Computed values

Crystal & Symmetry & System & Functional & Remark & Calculated energy band gap [eV] & experiment \\
\hline
GdPd3B & Pm-3m & - & DFT (r2SCAN) & - & 0.00 & - \\
OsAsP & #31 & - & hybrid DFT (HSE06) & - & 1.15 & - \\
Mg$_{2}$SeI$_{2}$ & #72 & - & hybrid DFT (HSE06) & - & 3.07 & - \\
YB$_{3}$O$_{6}$ & #146 & - & hybrid DFT (HSE06) & - & 6.77 & - \\
Cd$_{2}$Li$_{6}$K$_{4}$S$_{7}$ & #119 & - & r2SCAN+rVV10 & - & 2.44 & - \\
Pr4CoIr3O14 & R-3m & no spin & r2SCAN+U & 4f levels left out & 0.00 & - \\
Ca2NpN2 & P63/mmc & - & DFT (r2SCAN) & - & 0.00 & - \\
MnRbCl$_{3}$ & #182 & - & r2SCAN+U & - & 4.77 & - \\
ThO2 & P4/nmm & - & hybrid DFT (HSE06) & - & 3.63 & ThO2 (fluorite (cubic), Fm-3m): band gap = 5.4 eV (single crystal, spectroscopic ellipsometry) \\
LaCl$_{3}$ & #62 & - & hybrid DFT (HSE06) & - & 5.55 & LaCl3 (P63/m): band gap = 7.0 eV \\
rocksalt-derived NbMg$_{2}$N$_{3}$ & #12 & - & hybrid DFT (HSE06) & - & 1.84 & - \\
NbTi$_{2}$H$_{2}$ & #139 & - & r2SCAN+D3 & - & 0.00 & - \\
RhPS & #29 & - & hybrid DFT (HSE06) & - & 2.23 & - \\
InZnI$_{4}$Br & #146 & - & r2SCAN+U+rVV10 & - & 2.10 & - \\
Sn$_{4}$AuFr$_{3}$ & #44 & - & hybrid DFT (HSE06) & - & 1.14 & - \\
RhRuAs & #129 & - & DFT (r2SCAN) & - & 0.00 & - \\
BiBa$_{2}$Rb$_{2}$I$_{3}$ & #166 & - & an optimally tuned hybrid with spin-orbit coupling & - & 1.92 & - \\
Ni2O3 & R-3 & - & r2SCANh & - & 1.85 & - \\
BeMgS$_{2}$ & #156 & - & hybrid DFT (HSE06) & - & 3.81 & - \\
Sc$_{2}$ClF$_{5}$ & #38 & - & r2SCAN+rVV10 & - & 4.91 & - \\
Tl$_{2}$KBSe$_{3}$ & #11 & - & DD-RSH-CAM with spin-orbit coupling & - & 1.90 & - \\
ordered ZrBr$_{1.5}$Cl$_{1.5}$ & #189 & - & hybrid DFT (HSE06) & - & 1.03 & - \\
Bi$_{2}$Ge$_{3}$Te$_{6}$ & #166 & - & hybrid DFT (HSE06) & - & 0.98 & band gap = 0.24 eV (0 K) \\
Bi$_{2}$MnTi$_{4}$ & #140 & - & hybrid DFT (HSE06) & - & 0.00 & band gap = 0 eV (a metal, no gap) \\
zavaritskite (BiOF) & - & - & DD-r2SCANH with spin-orbit coupling & - & 4.87 & band gap = 3.4 eV \\
NbSe$_{2}$Cl$_{2}$ & #12 & - & hybrid DFT (HSE06) & - & 1.51 & - \\
HfLu$_{2}$CaO$_{4}$F$_{4}$ & #82 & - & DFT (r2SCAN) & - & 6.10 & - \\
Hf$_{2}$Pb$_{3}$O$_{7}$ & #139 & - & HSE06+D3 & - & 3.04 & - \\
Al$_{2}$Li$_{2}$SeSCl$_{4}$ & #5 & - & an optimally tuned hybrid with spin-orbit coupling & - & 6.83 & - \\
CdIr$_{2}$B$_{2}$ & #70 & - & DFT (PBE) & - & 0.00 & - \\
W$_{3}$Zr$_{4}$ & #191 & - & DFT (PBE) & - & 0.00 & - \\
Rb$_{3}$As$_{7}$ & #1 & - & r2SCAN+rVV10 & - & 1.62 & - \\